Computed values

Li3GdBr6 in C2 | r2SCAN+rVV10 (remark: the magnetic order is undecided) | magnetic moment per atom: 0.70 μB per atom
LaMnSiN₃ in #8 | r2SCAN | site magnetic moment (max.): 3.49 Bohr magnetons | magnetisation μ0M: 0.00 T | energetic preference for ferromagnetism over the lowest-lying alternative ordering: -306 meV per magnetic atom
barium metasilicate in #33 | r2SCAN | volume per atom: 16.1 A^3/atom
Gd2NiCu in Amm2 | r2SCAN | site magnetic moment (max.): 7.17 Bohr magnetons | magnetisation μ0M: 2.07 T | spin polarization ratio at the Fermi energy (absolute value): 14 % | energetic preference for ferromagnetism over the lowest-lying alternative ordering: 0.0 meV per magnetic atom
SrAlH₃ in #11 | HSE06 | volume per atom: 14.3 A^3/atom
K₂BaSbH in #127 | HSEsol | computed Eg (direct): 1.17 eV | computed band gap in the presence of spin-orbit coupling: 0.87 eV | crystallographic density Dx: 3.66 g/cm^3 | E_compound − E_competing phases: 17 meV per atom
LuMgPtTl in F-43m | r2SCAN+rVV10 | magnetic moment per atom: 0.00 μB per atom
NaAlCrF₆ in #102 | r2SCAN+U | computed bandgap: 1.74 eV
K₂NaNiF₆ in #139 | HSE06 | redshift of the HSE06 gap Eg upon FM alignment of the moments: 0.14 eV | HSE06 band gap in the ferromagnetic state: 3.05 eV
KAlTiO₄ in #147, gap: HSE06, wavelength: 589, thickness: 500 | r2SCAN with independent particles and HSE06's gap, where absorption reaches 1 per μm (remark: by direct transitions alone, 0.13 eV above the indirect gap) | photon energy at α = 1 × 10⁴ cm⁻¹: 6.65 eV
Ag2ZnSiS4 in Pc | r2SCAN | computed Eg (direct): 2.36 eV; vs experiment: optical gap = 3.28 eV
K₂LaIO₆ in #163 | r2SCAN | volume per atom: 18.1 A^3/atom
Rb₃TiF₆ in #139 | r2SCAN+U | crystallographic density Dx: 3.60 g/cm^3 | E_compound − E_competing phases: 23 meV per atom
α-iron(III) oxide in #167 | r2SCAN+U | magnetic moment per atom: 0.00 μB per atom; vs experiment: saturation moment per atom = 0.002 μB (α (hematite), in a saturating field, along perpendicular to [111], weak ferromagnetic moment of canted antiferromagnet)
Ba₃Yb₂O₅Te in #123 | r2SCAN | computed Eg (direct): 0.40 eV
rubidium chromate in #12 | HSE06 | computed bandgap: 4.45 eV
Gd3NiRh2Sn3 in P-62m | r2SCAN | compression modulus: 108 GPa
LuWOs₂ in #221 | r2SCAN | magnetic moment per atom: 0.00 μB per atom
Rb2WCl6 in I4/mmm | HSEsol | volume per atom: 27.7 A^3/atom; vs experiment: Rb2WCl6 (Fm-3m): volume = 27.42 Å³/atom (293 K, diffraction)
Na2Tl10O5I2 in C2/m | r2SCAN+rVV10 | magnetic moment per atom: 0.00 μB per atom
Pb3CuO3Br2 in C2/m | r2SCAN | site magnetic moment (max.): 0.54 Bohr magnetons | magnetisation μ0M: 0.00 T | energetic preference for ferromagnetism over the lowest-lying alternative ordering: -117 meV per magnetic atom
SrCu₂ThTe₄ in #12 | HSEsol | computed Eg (direct): 1.26 eV | crystallographic density Dx: 6.70 g/cm^3
vacancy-ordered double perovskite potassium hexabromoplatinate | r2SCAN | clamped-ion permittivity ε∞ computed with the r2SCAN functional: 4.06
(S2Cl3)2(SO4) in C2 | PBE+D3 | volume per atom: 22.7 A^3/atom